How well do first-principles methods describe Nd3Ni13B2 (P6/mmm)?

Density
- calculated, r2SCAN: 8.64 g/cm³
- expt.: 8.41 g/cm³ (hexagonal)

Volume
- calculated, PBE: 13.23 Å³/atom
- calculated, PBE+D3: 12.92 Å³/atom
- calculated, vdW-DF-cx: 12.86 Å³/atom
- calculated, LDA: 12.36 Å³/atom
- calculated, PBEsol: 12.77 Å³/atom
- calculated, RPBE: 13.76 Å³/atom
- calculated, r²SCANh: 13.06 Å³/atom
- calculated, rev-vdW-DF2: 13.09 Å³/atom
- calculated, MS2: 12.75 Å³/atom
- calculated, PBE0: 13.22 Å³/atom
- calculated, BLYP: 14.04 Å³/atom
- calculated, r2SCAN: 13 Å³/atom
- calculated, HSE06: 13.23 Å³/atom
- calculated, vdW-DF3-opt2: 13.04 Å³/atom
- expt.: 13.14 Å³/atom (diffraction)

Debye temperature
- calculated, rev-vdW-DF2: 408 K
- calculated, RPBE: 389 K
- calculated, BEEF-vdW: 393 K
- calculated, vdW-DF2: 349 K
- calculated, PBE: 401 K
- calculated, rVV10: 397 K
- calculated, PBEsol: 423 K
- calculated, revPBE+D3: 433 K
- calculated, revPBE: 393 K
- calculated, r2SCAN: 415 K
- calculated, r²SCAN+D4: 421 K
- calculated, PBE+D3: 423 K
- calculated, BLYP: 359 K
- calculated, LDA: 428 K
- expt.: 285.9 K (calorimetric)

Lattice constant c
- calculated, HSE06: 11.03 Å
- calculated, LDA: 10.68 Å
- calculated, PBE0: 11 Å
- calculated, r²SCAN+D4: 10.8 Å
- calculated, r2SCAN: 10.83 Å
- calculated, PBE: 10.92 Å
- calculated, PBEsol: 10.8 Å
- calculated, vdW-DF2: 11.21 Å
- calculated, AM05: 10.8 Å
- calculated, r²SCAN+D3: 10.78 Å
- calculated, MS2: 10.76 Å
- calculated, optB86b-vdW: 10.88 Å
- calculated, vdW-DF3-opt2: 10.87 Å
- calculated, revTPSS: 10.79 Å
- expt.: 10.921 Å (298 K)
- expt.: 10.959 Å (298 K)
- expt.: 10.904 Å (hexagonal, X-ray diffraction)

Lattice constant a
- calculated, revTPSS: 4.951 Å
- calculated, HSE06: 4.994 Å
- calculated, PBE0: 4.998 Å
- calculated, LAK: 5.135 Å
- calculated, r2SCAN: 4.992 Å
- calculated, rev-vdW-DF2: 4.999 Å
- calculated, vdW-DF-cx: 4.967 Å
- calculated, MS2: 4.963 Å
- calculated, vdW-DF3-opt2: 4.993 Å
- calculated, LDA: 4.905 Å
- calculated, B3LYP: 5.06 Å
- calculated, AM05: 4.95 Å
- calculated, PBEsol: 4.958 Å
- calculated, PBE: 5.018 Å
- expt.: 5.026 Å (298 K)